DFT results

According to r²SCAN, VPd2Pt (space group I4/mmm, no. 139) has a cell volume per atom of 14.6 Å³/atom.

At the r2SCAN+rVV10 level, CsAuSb2 (space group C2/m) shows a cell volume per atom of 36.5 Å³/atom.

At the r2SCAN+rVV10 level, NbVSe4 (space group P-6m2, no. 187) shows a cell volume per atom of 21.6 Å³/atom.

According to r²SCAN, Sc2MgNi2 (space group P4/mbm, no. 127) has a cell volume per atom of 17.1 Å³/atom.

According to r2SCAN+rVV10, U(C2O4)2·2H2O (space group C2/c, no. 15) has a cell volume per atom of 10.6 Å³/atom.

According to r²SCAN, Ni3Sb2Te2 (space group C2/m, no. 12) has a cell volume per atom of 19.7 Å³/atom.

According to r²SCAN, MgCoRh2 (space group P4/mmm, no. 123) has a cell volume per atom of 13.9 Å³/atom.

At the r2SCAN+rVV10 level, Cs3AuF2 (space group Pmc2_1, no. 26) shows a cell volume per atom of 31.5 Å³/atom.

According to r²SCAN, LaAs2P (space group Pm, no. 6) has a cell volume per atom of 23.8 Å³/atom.

According to r2SCAN+U, Na2Mn(AsO4)(CO3) (space group P2_1/m, no. 11) has a cell volume per atom of 13.3 Å³/atom.

According to r²SCAN, SrPd2Ag10 (space group Fmmm, no. 69) has a cell volume per atom of 18.8 Å³/atom.

Experimentally, C2H5ClN4 (P21/c) has a volume of 11.48 Å³/atom (293 K, diffraction). According to r2SCAN+rVV10, C2H5ClN4 (space group P21/c) has a cell volume per atom of 10.9 Å³/atom.

According to r²SCAN, Na3Cu3As2 (space group R-3m) has a cell volume per atom of 19.3 Å³/atom.

According to r2SCAN+rVV10, C14H14O4 (space group P2_1, no. 4) has a cell volume per atom of 8.6 Å³/atom.

Experimentally, Ag8TiS6 (Pna21) has a volume of 19.98 Å³/atom (diffraction). At the r²SCAN level, Ag8TiS6 (space group Pna21) shows a cell volume per atom of 20.2 Å³/atom.

According to r²SCAN, Sc5Zr (space group Amm2, no. 38) has a cell volume per atom of 24.5 Å³/atom.